| Crystal | Symmetry | Case | lab value | Functional | Remark | Result |
|---|---|---|---|---|---|---|
| zinc-blende SiGe | F-43m | Sn on Ge's site next to interstitial O, an ordered alloy | - | HSE06 | Sn_Ge–O_i(0) can rearrange into a lower defect; Sn_Ge(0) can rearrange into a lower defect | binding energy (positive if they attract) (Sn_Ge(0) + O_i(0) → Sn_Ge–O_i(0)) -0.10 eV |
| cubic Ga<sub>5</sub>Bi<sub>3</sub>O<sub>12</sub> | Ia-3d | O<sub>i</sub>, in the growth that favours it most | - | r2SCAN with HSE06 band edges | further charges may be stable | formation energy with Fermi level in mid gap 1.56 eV |
| (100)-oriented monoclinic Cr<sub>2</sub>FeTe<sub>4</sub> surface | C2/m | top layer a half-occupied layer of Cr, then 2 Te | - | r2SCAN | - | moment within spheres of topmost atoms (Cr) 3.32 μB; moment within spheres of topmost atoms (Fe) 3.22 μB |
| BaHfSi3O9 | P-6c2 | point defect Al_Si | - | r2SCAN with HSE06 band edges | further charges may be stable | zero phonon line (electron capture at charge 0) 4.73 eV; relaxation energy (electron capture at charge 0) 1.52 eV; mean phonon energy (electron capture at charge 0) 60 meV; lower bound on the Huang Rhys factor (electron capture at charge 0) 25.4; classical barrier to nonradiative capture (electron capture at charge 0) 1.69 eV; emission peak if radiative (electron capture at charge 0) 3.21 eV |
| Cr<sub>0.375</sub>Mg<sub>0.625</sub>O | Fm-3m | random substitutional alloy | - | r2SCAN | The cell didn't keep the structure that is given, since it was strained by 7%, so its values are those of a distorted form | mean lengths of the given structures bonds (Mg–O) 2.13 Å; mean lengths of the given structures bonds (Cr–O) 2.21 Å |
| (010)-oriented orthorhombic CoY<sub>2</sub>B<sub>10</sub> surface | Pbam | top layer B, then B and Y | - | r2SCAN | - | tensile surface stress averaged over directions 1.5 N/m |
| monoclinic Cs<sub>2</sub>C<sub>2</sub>O<sub>4</sub> | P2<sub>1</sub>/c | N<sub>O</sub>, site 4e at 0.23 0.05 0.33, in the growth that favours it most | - | r2SCAN with HSE06 band edges | - | formation energy with Fermi level in mid gap 2.78 eV |
| (011)-oriented monoclinic LaP<sub>7</sub> surface | P2<sub>1</sub>/c | top layer P (out of LaP<sub>2</sub>), then a half-occupied layer of P, 2 P, LaP (out of LaP<sub>2</sub>) and 2 P, from the bulk band edges | - | HSE06 | - | electron affinity 4.2 eV |
| hexagonal CdTe | P6<sub>4</sub>22 | In<sub>Cd</sub>, in the growth that favours it most | - | r2SCAN+rVV10 with HSE06 band edges | - | formation energy with Fermi level at valence band top (charge +1) -0.36 eV; formation energy with Fermi level at valence band top (charge 0) 0.56 eV; formation energy with Fermi level at valence band top (charge -1) 1.93 eV |
| (101)-oriented orthorhombic PtRhSr surface | Imma | top layer a half-occupied layer of Rh, then Sr | - | r2SCAN | - | surface energy 1.3 J/m2 |
| Ba4La3F17 | P1 | self-trapped hole | - | r2SCAN | - | trapping energy 1.97 eV; level above valence band 4.54 eV; distortion energy 2.57 eV |
| Al0.875Ti0.125N | P63mc | random alloy | - | r2SCAN | - | volume 11 Å³/atom |
| m-HfO<sub>2</sub> | - | (Cu<sub>i</sub>–S<sub>O</sub>) defect complex | - | PBE0 | S_O–Cu_i(+7) may not be converged; S_O–Cu_i(+6) may not be converged; the host may rearrange around S_O–Cu_i(+7); a level of S_O–Cu_i may be missing | transition level above valence band (+7/+6) 1.02 eV |
| (10-2)-oriented triclinic Fe<sub>2</sub>B<sub>2</sub>O<sub>5</sub> surface | P-1 | top layer O, then O and Fe<sub>2</sub>B<sub>2</sub>O | - | r2SCAN+U | - | moment within spheres of topmost atoms (Fe) 3.34 μB |
| rhombohedral GdH<sub>2</sub>Br | R-3m | - | - | r2SCAN+rVV10 | - | nearest neighbours (Gd–H) 2.20 Å; nearest neighbours (Gd–Br) 2.93 Å |
| (10-10)-oriented hexagonal PtMg<sub>2</sub>Si surface | P6<sub>3</sub>/mmc | top layer a half-occupied layer of Si, then Mg<sub>2</sub>Pt | - | r2SCAN | - | outer atoms move out from slab middle (Si) -0.22 Å |
| monoclinic ordered Hf<sub>0.5</sub>Zr<sub>0.5</sub>O<sub>2</sub> | P2<sub>1</sub> | V<sub>Hf</sub> | - | r2SCAN with HSE06 band edges | further charges may be stable | transition level above valence band (+2/+1) 0.28 eV; transition level below conduction band (+2/+1) 5.43 eV; transition level above valence band (+1/0) 1.14 eV; transition level below conduction band (+1/0) 4.57 eV; transition level above valence band (0/-1) 1.51 eV; transition level below conduction band (0/-1) 4.20 eV |
| orthorhombic AlSr<sub>3</sub>Sb<sub>3</sub> | Cmce | V<sub>Sb</sub>, site 16g at 0.16 0.21 0.62, in the growth that favours it most | - | r2SCAN+rVV10 with HSE06 band edges | further charges may be stable | formation energy with Fermi level at valence band top (charge +2) 1.05 eV; formation energy with Fermi level at valence band top (charge +1) 1.20 eV |
| monoclinic Ga<sub>2</sub>SrO<sub>4</sub> | P2<sub>1</sub>/c | N<sub>O</sub>, site 4e at 0.45 0.14 0.47 | - | r2SCAN with HSE06 band edges | - | emission width at 300 K (hole capture at charge -1) 0.75 eV |
| rutile TiO<sub>2</sub> | - | - | - | r2SCAN with HSE06 band edges | - | p type limit above valence band 1.24 eV; n type limit below conduction band -0.35 eV |
| orthorhombic ZnBa<sub>2</sub>Sb<sub>2</sub> | Ibam | Al<sub>Zn</sub> | - | r2SCAN+rVV10 with HSE06 band edges | - | transition level above valence band (+1/0) 0.77 eV; transition level below conduction band (+1/0) 0.03 eV |
| Fe2As | P4/nmm | (101) surface, ending in Fe over Fe and As | - | r2SCAN | - | outer atoms move out from slab middle (Fe) -1.94 Å |
| beta-GaSe | P6<sub>3</sub>/mmc | F<sub>Se</sub> | - | r2SCAN+rVV10 with HSE06 band edges | - | unpaired electrons (charge +1) 0.00; unpaired electrons (charge 0) 1; unpaired electrons (charge -1) 0.00 |
| hexagonal AgLa<sub>3</sub>SiS<sub>7</sub> | P6<sub>3</sub> | P<sub>Si</sub> | - | r2SCAN with HSE06 band edges | further charges may be stable | emission width at 300 K (hole capture at charge -3) 0.45 eV |
| tetragonal BeCd<sub>4</sub>Se<sub>5</sub> | I-4 | H<sub>i</sub> | - | DD-RSH-CAM | - | transition level above valence band (+1/-1) 2.02 eV; transition level below conduction band (+1/-1) 0.42 eV |
| wurtzite GaN | P6<sub>3</sub>mc | (Li<sub>Ga</sub>–Cd<sub>Ga</sub>) defect complex | - | HSE06 | the host may rearrange around Cd_Ga–Li_Ga(+1); the host may rearrange around Cd_Ga–Li_Ga(0) | transition level above valence band (+1/0) 0.12 eV; transition level below conduction band (+1/0) 3.08 eV |
| 2H-MoS<sub>2</sub> | P6<sub>3</sub>/mmc | As<sub>Mo</sub> | - | DD-RSH-CAM | - | zero phonon line (electron capture at charge 0) 1.11 eV; relaxation energy (electron capture at charge 0) 0.02 eV; emission peak if radiative (electron capture at charge 0) 1.09 eV; emission width at 300 K (electron capture at charge 0) 0.07 eV |
| (100)-oriented tetragonal Ir<sub>2</sub>ScY surface | P4/mmm | top layer a half-occupied layer of YSc, then 2 Ir | - | r2SCAN | - | work function 2.5 eV |
| Li3Zn2SbO6 | C2/m | Co on Zn's site | - | r2SCAN with HSE06 band edges | - | transition level above valence band (+2/+1) 0.84 eV; transition level below conduction band (+2/+1) 3.71 eV; transition level above valence band (+1/0) 2.44 eV; transition level below conduction band (+1/0) 2.11 eV; transition level above valence band (0/-1) 4.47 eV; transition level below conduction band (0/-1) 0.07 eV |
| Mn<sub>0.5</sub>Fe<sub>0.5</sub>Pt | P4/mmm | random substitutional alloy | - | r2SCAN | One of its two starts of the spins gave no result, and may have been far lower, so its energies are only upper limits | formation energy -0.5 eV/atom |
| antifluorite SnMg<sub>2</sub> | - | H<sub>i</sub> | - | r2SCAN with HSE06 band edges | further charges may be stable | transition level above valence band (+1/-1) 0.12 eV; transition level below conduction band (+1/-1) 0.08 eV |
| monoclinic V<sub>3</sub>Te<sub>4</sub> | C2/m | - | volume 22.29 Å³/atom (diffraction) | r2SCAN | - | volume 25 Å³/atom |